Simulation summary

trigonal ordered Sn₀.₂₅Ge₀.₇₅Pb₂ in P3m1 was studied in DFT-PBEsol, where its V/N equals 35.8 A^3/atom.

Within DFT-r2SCAN, tetragonal Ba₂F₂Te₂Zn in P4̄m2 is found to have a V/N of 26.8 A^3/atom.

Within Stillinger-Weber (force field), monoclinic HgSeTe₄Zn₄ in Cm (+1.5% isotropic strain within the (001) plane) is found to have a V/N of 28.5 A^3/atom.

Within DFT-r2SCAN, Ge2N2O in Cmc21 (+2% uniaxial strain along [010]) is found to have a V/N of 14.0 A^3/atom. Experiment gives unstrained Ge2N2O (Cmc21) a volume of 13.68 Å³/atom (diffraction).

Within DFT-r2SCAN, orthorhombic PtSc in Cmcm is found to have a V/N of 18.6 A^3/atom. In the lab, PtSc (Pm-3m) shows a volume of 17.48 Å³/atom (diffraction).

orthorhombic AgPtRuTi in Pmmm was studied in MACE-MPA-0 (machine-learned potential), where its V/N equals 15.4 A^3/atom.

tetragonal Al₂InP₃ in I4̄m2 was studied in DFT (LDA), where its V/N equals 21.5 A^3/atom.

orthorhombic yttrium scandate in Imma was studied in MACE-MPA-0 (machine-learned potential), where its V/N equals 12.9 A^3/atom.

Within DFT (LDA), La2YScO6 in P-6m2 is found to have a V/N of 18.9 A^3/atom.

rhombohedral F₆MnPb in R3̄ was studied in HSEsol, where its V/N equals 15.9 A^3/atom.

Within PET-OMat-S (machine-learned potential), cubic double perovskite barium magnesium tungstate is found to have a V/N of 13.9 A^3/atom. Experiment gives it a volume of 13.32 Å³/atom (diffraction).

tetragonal AgGa₃P₂Se₂ in P4̄m2 was studied in vdW-DF3-opt1, where its V/N equals 22.4 A^3/atom.

orthorhombic C₂NiY in Amm2 was studied in DFT-r2SCAN, where its V/N equals 12.1 A^3/atom.

Fe2IrAl3 in P4/mmm was studied in DFT-HSE06 (remark: doubtful), where its V/N equals 13.2 A^3/atom.

Within DFT-r2SCAN, cubic Mn₃Pb in Pm3̄m (remark: not the ground state) is found to have a V/N of 18.2 A^3/atom.

tetragonal AlHf₄N₄ in I4/m was studied in DFT-r2SCAN, where its V/N equals 12.3 A^3/atom.

spinel magnesium orthosilicate (ε_[111] = -1.5%, uniaxial) was studied in DFT-r2SCAN, where its V/N equals 9.2 A^3/atom. Experiment gives unstrained Mg2SiO4 (Fd-3m) a volume of 9.36 Å³/atom (diffraction).

Within HSE06+D3, trigonal Bi₄P₂S₃ in P3̄m1 is found to have a V/N of 25.4 A^3/atom.

Within rVV10, rhombohedral Ca₂LaP₂ in R3̄m is found to have a V/N of 32.4 A^3/atom.

HfO2 in P42/nmc was studied in PET-MAD-S 1.6 (machine-learned potential), where its V/N equals 11.1 A^3/atom. When HfO2 (P21/c) is measured, the volume is 11.53 Å³/atom (diffraction).

Within r2SCAN+D4, rhombohedral MgO₈S₂Sr in R3̄ is found to have a V/N of 11.6 A^3/atom.

Within HSEsol, trigonal AsGa₃N₂ in P3m1 (+2% isotropic strain within the (101̄0) plane) is found to have a V/N of 14.7 A^3/atom.

Within PET-MAD-S 1.6 (machine-learned potential), La4N2S3 in C2/c (+1.5% uniaxial strain along [010]) is found to have a V/N of 23.8 A^3/atom.

Within optB88-vdW, rhombohedral BaPbTe₂ in R3̄m is found to have a V/N of 39.5 A^3/atom.

trigonal AlAs₂Ga₃P₂ in P3m1 (ε_[11̄00] = +0.8%, uniaxial) was studied in MACE-MPA-0 (machine-learned potential), where its V/N equals 22.3 A^3/atom.

Within rVV10, orthorhombic InS₃Sb in Cmc2₁ (ε_[010] = +2.4%, uniaxial) is found to have a V/N of 25.2 A^3/atom.

Within r2SCAN+rVV10, Sc3CoAl3Ga2 in P-62m is found to have a V/N of 16.8 A^3/atom.

cubic MnMo₂Re in F4̄3m was studied in MS2 (remark: not the ground state), where its V/N equals 14.5 A^3/atom.

monoclinic Cs₂O₄PbZn₂ in C2/m was studied in DFT-PBEsol, where its V/N equals 18.4 A^3/atom.

tetragonal ordered Cd₀.₈Zn₀.₂S in I4̄m2 was studied in PET-OMAD-S (machine-learned potential), where its V/N equals 23.5 A^3/atom.

Within r2SCAN+D3(BJ), HfTi2S6 in P-31m is found to have a V/N of 20.2 A^3/atom.

Within PET-OMat-S (machine-learned potential), orthorhombic AlB₂N₃ in Cmc2₁ (+2% isotropic strain within the (001) plane) is found to have a V/N of 7.5 A^3/atom.